Computed values

Task: estimate the DFT-HSE06 result for Ag$_8$In$_3$Sn (R3m, #160) (uniaxial strain ε = +2% along [0001]).
Answer: volume 21 Å³/atom

Q: What does DFT-PBEsol give for TiCo$_5$Al$_4$ (P4/mmm, #123)?
A: The volume is 12 Å³/atom.

Q: What does DFT-r2SCAN give for TiSn (I4/mmm, #139)?
A: The density is 6.396 g/cm³, the mean distance to the nearest neighbour is 2.841 Å, the lattice constant a is 3.369 Å, the lattice constant c is 15.24 Å and the mean distance from the Ti site to its 13 nearest neighbours is 3.023 Å.

Task: estimate the PBEsol+DMFT result for MnAu$_6$Ag$_2$ (C2/m, #12) (under biaxial strain of -2.4% in the (100) plane).
Answer: largest lasting moment of a d shell in the paramagnet 3.915 μB and largest instantaneous moment of a d shell 3.994 μB

Task: estimate the DFT-HSE06 result for ScInSe$_3$ (P2/m, #10).
Answer: calculated band gap 0.9 eV

Q: What does BEEF-vdW give for Ru$_5$Sn$_2$Si (Fmmm, #69) (constrained to the Fe$_5$Sn$_2$Si lattice)?
A: The density of states within about 0.4 eV of the Fermi level is 0.777 states/eV per atom.

Task: estimate the GLLB-SC result for CO2 (Pbcn) (at 1 GPa).
Answer: mean electron effective mass 0.77 m_e

Task: estimate the BEEF-vdW result for PbHg$_3$Te$_4$ (P-43m, #215).
Answer: formation energy -0.1 eV/atom

Task: estimate the PET-OMat-S (machine-learned potential) result for PdAu$_2$In$_6$ (C2/c, #15).
Answer: formation energy -0.3 eV/atom

Task: estimate the optB86b-vdW+U result for Ca2CrSbO6 (C2/m) (spins parallel).
Answer: largest spin moment on one atom 2.885 μB
Measurements on Ca2CrSbO6 (P21/c) find an ordered moment of 2.564 μB (for Cr, 2 K, neutron powder diffraction).

Q: What does DFT-HSE06 give for Cs$_4$Ag$_2$PBi (Amm2, #38)?
A: The calculated smallest direct gap is 1.500 eV and the median energy of the optical transitions is 3.775 eV.

Task: estimate the DFT-HSE06 result for HfMo$_3$Se$_2$Te$_6$ (P3m1, #156) (uniaxial strain ε = +1.2% along [0001]).
Answer: density of states within about 0.4 eV of the Fermi level 0.129 states/eV per atom

Q: What does DFT-PBEsol give for Ag$_2$HgSiS$_3$Te (Cm, #8) (+2% biaxial strain parallel to (010), zero out-of-plane strain)?
A: The energy relative to the unstrained cell is 7.162 meV/atom and the mean in-plane stress, positive in tension is 2.412 GPa.

Q: What does PET-MAD-S 1.6 (machine-learned potential) give for Al$_5$As$_2$Sb$_3$ (R3m, #160)?
A: The bulk modulus is 56 GPa.

Task: estimate the PET-OMat-S (machine-learned potential) result for Co$_3$Zn$_2$Ga (P-3m1, #164).
Answer: bulk modulus 165 GPa

Task: estimate the DFT-HSE06 result for Mg$_2$GeSe$_4$ (Fd-3m, #227).
Answer: volume 23 Å³/atom

Q: What does DFT-HSE06 give for hR24-tungsten triboride (R-3m, #166)?
A: The calculated band gap is 0.0 eV.

Q: What does SevenNet-l3i5+D3(BJ) (machine-learned potential) give for La$_2$CF$_2$ (R-3m, #166)?
A: The formation energy is -2.3 eV/atom.

Q: What does DFT-PBEsol give for MgZrGa$_6$ (Cm, #8)?
A: The volume is 17 Å³/atom.

Task: estimate the HSE06+D3(BJ) result for rhombohedral Sb (R-3m).
Answer: volume 28 Å³/atom
When it is measured, the volume is 30.20 Å³/atom (diffraction).

Q: What does DFT-r2SCAN give for CoSbTe (Pmn2$_1$, #31) (constrained to the IrSbTe lattice)?
A: The mean distance to the nearest neighbour is 2.625 Å and the mean distance from the Co site to its 6 nearest neighbours is 2.648 Å.

Task: estimate the PET-MAD-S 1.6 (machine-learned potential) result for TaNbW$_6$ (P4/mmm, #123) (under biaxial strain of +1% in the (001) plane).
Answer: energy relative to the unstrained cell 3.681 meV/atom and mean in-plane stress, positive in tension 3.553 GPa

Task: estimate the DFT-PBEsol result for RuCo$_2$Si$_4$ (R-3m, #166).
Answer: formation energy -0.4 eV/atom

Q: What does DFT (LDA) give for LiGeBiTe3 (P3m1)?
A: The hole mass (harmonic mean over directions) is 0.264 m_e, the shear modulus (Hill average) is 24.33 GPa, the Young's modulus (Hill average) is 60.94 GPa, the elastic constant C11 is 80.27 GPa and the elastic constant C12 is 22.51 GPa.